In experiments on K2AlF5 (P4/mmm), the volume is 16.45 Å³/atom (diffraction). According to r2SCAN meta-GGA, K2AlF5 (space group P4/mmm) has a volume per atom of 16.0 Å³ per atom.

According to r2SCAN meta-GGA, Al(IO3)3 (space group P63) (remark: without LO-TO splitting) has an ω_max(Γ) of 841 cm^-1.

At the r²SCAN+rVV10 level, ordered MgSe₀.₂S₀.₈ (space group I4/mmm) shows a phononic thermal conductivity κph parallel to the crystallographic a axis at 300 K from the BTE at the r2SCAN level of 9.73 W/(m K), a κ_lat,b (300 K, BTE, r2SCAN) of 9.73 W/(m K), a r2SCAN BTE lattice thermal conductivity along c at 300 K of 6.25 W/(m K), a phonon mean free path at which the normalized cumulative κL reaches 0.5 (BTE with r2SCAN, T = 300 K) of 33.3 nm, a mean κ_lat at 300 K with no phonon–isotope scattering (r2SCAN phonon BTE) of 8.79 W/(m K) and a r2SCAN BTE 4ph share of heat-carrying phonon scattering at T = 300 K of 12.9 %.

Measurements on Li2SnTeO6 (Pnn2) find a band gap of 4.0 eV. At the HSEsol level, Li₂SnTeO₆ (space group Pnn2) shows a calculated minimum direct energy gap of 4.43 eV, a calculated band gap in the presence of spin-orbit coupling of 4.44 eV, a ρ of 5.55 g/cc and an energy relative to competing phases of -13 meV atom⁻¹.

At the r²SCAN+U with independent particles and HSE06's gap, at long wavelengths level, MnPtTeO₆ (space group P3̄1c) (gap: HSE06, wavelength: 589, thickness: 200) shows an independent-particle refractive index in the long-wavelength limit of 2.24 and a zero-frequency birefringence at the independent-particle level of 0.211.

At the r2SCAN meta-GGA level, Sc4Ga2O (space group I4/mmm) shows a second-largest principal plasma energy ħω_p as a fraction of the largest of 0.83, a planar-surface αs of 47 %, a daylight transmittance at a film thickness of 10 nm of 32 %, a negative of the ratio of the real to the imaginary part of the permittivity at 633 nm of 0.00, an optical reflectivity at a wavelength of 633 nm of 49 % and a reflectance difference between polarizations at 633 nm of 9 points.

At the r2SCAN meta-GGA level, SrCdF₄ (space group I4₁/a) shows a ρ of 5.25 g/cc, an energy relative to competing phases of 22 meV atom⁻¹ and an atomization energy per atom of 4.39 eV atom⁻¹.

At the r2SCAN meta-GGA level, CaFe2O4-type NaTi₂O₄ shows a ρ of 4.16 g/cc, an energy relative to competing phases of -22 meV atom⁻¹, an atomization energy per atom of 6.14 eV atom⁻¹ and an electronic density of states at the Fermi level N(EF) of 0.28 per eV per atom.

According to r²SCAN, with independent particles, Mn₇Pd₉ (space group I4/mmm) has an imaginary refractive index k of the film at 193 nm of 1.81 and an index of refraction of the film at 193 nm of 1.07.

According to r2SCAN meta-GGA, the (011) facet of Ti₅As₃ (space group Pnma) has a work function Φ of 4.04 eV.

According to r2SCAN meta-GGA, Ti2V3C4 (space group C2/m) has a formation energy per atom of -0.74 eV atom⁻¹.

According to Boltzmann equation in r²SCAN, with In's mass set to 51, InV₂O₅ (space group C2/c) (temperature: 300, grain: 50, mass of: In, mass: 51.0) has an average frequency-normalised phonon broadening at 300 K from Boltzmann transport in r2SCAN with a modified mass for one element of 2.05 %, a wave-like tunneling fraction of the lattice thermal conductivity at 300 K from the Boltzmann transport equation in r2SCAN with the mass of one element altered of 8.52 %, a relative weight of four-phonon processes in the scattering of heat-conducting phonons at 300 K after changing the mass of one atomic species (r2SCAN Boltzmann transport) of 4.1 % and a mean free path above which phonons carry half of the heat at 300 K (Boltzmann transport equation, r²SCAN, altered mass for one element) of 28.5 nm.

According to r²SCAN+rVV10, the (001) surface of BaBiO(BO3) (space group Pnma) has a surface energy per unit area of 0.57 J/m2.

At the r2SCAN meta-GGA level, Y2W2O7 (space group R3m) shows a ρ of 8.11 g/cc, an energy relative to competing phases of 175 meV atom⁻¹ and an atomization energy per atom of 6.83 eV atom⁻¹.

At the r2SCAN meta-GGA level, the (221) surface of ScNi (space group Pm-3m) (no spin) shows a work function Φ of 3.37 eV.

At the r2SCAN meta-GGA level, Pr₂BiN (space group P4/nmm) shows an energy width of the hyperbolic regime of 0.00 eV, a chroma √(a*² + b*²) of 1, a L* of 69, a CIELAB a* of -1, a yellowness (b*) of 0.0 and a planar-surface αs of 62 %.

In experiments on AgGaS2 (I-42d), the formation enthalpy is -302.8 kJ/mol (298 K, EMF). According to r2SCAN meta-GGA, chalcopyrite AgGaS2 (space group I-42d) has a formation energy per atom of -0.63 eV atom⁻¹.

At the HSE06 hybrid DFT level, Cu3ScSe3 (space group R-3) shows a formation energy per atom of -0.86 eV atom⁻¹.

According to AMSET without the carriers' screening of phonons (r²SCAN's bands fitted to HSE06's, with spin-orbit coupling), ScNbPd₂Sn₂ (space group R3m) has an AMSET-calculated hole mobility μh at 600 K of 35 cm²/(V s), a maximum p-type power factor at 600 K from AMSET of 51.7 μW/(cm K²), a thermoelectric power from AMSET for 10¹⁹ holes/cm³ at 600 K of 468 μV K⁻¹, a figure of merit zT at 600 K and optimal hole doping, using an assumed value of κl of 1.32, an AMSET hole mobility along the second-best axis at 600 K of 51 cm²/(V s) and a 1/τ_POP (holes, pure crystal, 600 K) of 35.2 per ps.

According to r²SCAN+rVV10, MgZnTeS (space group R3m) has an incompressibility of 54 GPa.

According to r2SCAN meta-GGA, the (103) facet of AcGe₂ (space group I4₁/amd) has a work function Φ of 3.85 eV.

According to r2SCAN meta-GGA, AcAl3 (space group P63/mmc) has a spin polarization of the current (negative for minority spin) of 0.00 %, a minimum directional plasma frequency of 2.69 eV, a free-carrier plasma frequency along the direction where it is highest of 4.77 eV, a ρλ product of 24.3 10⁻¹⁶ Ω m², a ρλ along the best axis of 14.0 10⁻¹⁶ Ω m² and a ρλ figure of merit along the least favorable axis of 38.8 10⁻¹⁶ Ω m².

At the r²SCAN+rVV10 level, HgTi₅S₈ (space group C2/m) shows an intraband plasma frequency for a-axis polarisation of 1.51 eV, an ωp,b of 1.94 eV, a plasma frequency along the c axis of 0.85 eV and a free-carrier plasma frequency along the direction where it is highest of 1.94 eV.

According to r2SCAN meta-GGA, MgV₄S₈ (space group F4̄3m) has an absorption length at 30.4 nm (TDDFT) of 93.8 nm, an absorption length at 58.4 nm (TDDFT) of 11.7 nm, a reflectivity at 30.4 nm (TDDFT) of 0.11 % and a reflectivity at 58.4 nm (TDDFT) of 19.5 %.

At the r2SCAN meta-GGA level, AgZn₂InTe₄ (space group I4̄) (temperature: 300) shows a r2SCAN Boltzmann-transport lattice thermal conductivity κl along the best-conducting direction at 300 K of 3.79 W/(m K), a mean κ_lat at 300 K with no phonon–isotope scattering (r2SCAN phonon BTE) of 3.80 W/(m K), a r2SCAN BTE 4ph share of heat-carrying phonon scattering at T = 300 K of 22.5 %, a phonon mean free path at which the normalized cumulative κL reaches 0.5 (BTE with r2SCAN, T = 300 K) of 144.6 nm, a phononic thermal conductivity κph parallel to the crystallographic a axis at 300 K from the BTE at the r2SCAN level of 3.79 W/(m K) and a κ_lat,b (300 K, BTE, r2SCAN) of 3.79 W/(m K).

In the lab, Al0.8Ga0.2Sb (alloy, F-43m) shows a band gap of 1.49 eV (300 K, cast ingot, p-type 8.6e17 to 2.8e18 cm-3, optical). According to HSE06 with spin-orbit coupling, GaAl4Sb5 (space group Imm2) has a CB-edge spin splitting Δc from HSE06 of 4 meV, a bandgap calculated using HSE06 with SOC of 1.38 eV, a HSE06 spin splitting at the valence band maximum of 0.000 meV, a VBM k-linear spin-splitting strength (HSE06+SOC) of 0.0304 eV Å, an Eg^dir − Eg (HSE06+SOC) of 0.26 eV and a valley splitting Δv of the valence band edge at the HSE06 level of 0.000 meV.

According to r2SCAN meta-GGA, Ba₃ReN₄ (space group Pmn2₁) has an RMS Fermi velocity vF,rms of 1.40 10⁵ m/s, an intraband plasma frequency for a-axis polarisation of 0.51 eV, an ωp,b of 0.39 eV and a plasma frequency along the c axis of 0.46 eV.

At the r²SCAN+rVV10 level, ordered BeTe₀.₅Se₀.₅ (space group P4̄m2) shows a ρ of 4.74 g/cc, an energy relative to competing phases of 42 meV atom⁻¹ and an atomization energy per atom of 3.91 eV atom⁻¹.

At the r2SCAN meta-GGA level, Sc₃Bi₂Se (space group Immm) shows a formation energy per atom of -1.13 eV atom⁻¹.

According to r2SCAN meta-GGA, Sr₃LaMn₂O₈ (space group Amm2) has a calculated band gap of 0.00 eV.

According to r2SCAN meta-GGA, Pd₄Se (space group P4̄2₁c) has an average interband ε2 from 800 to 2500 nm of 42.9, a volume-normalized absorption cross-section of a small spherical particle in water, averaged over λ = 700–1350 nm of 5.5 μm² per μm³ and a volume-normalized absorption cross-section of a small spherical particle in water, averaged over λ = 400–700 nm of 17.1 μm² per μm³.

At the r²SCAN, of the electrons alone, at long wavelengths level, LiSiBO₄ (space group I4̄) shows a birefringence δ of 0.010 and a refractive index n of 1.618.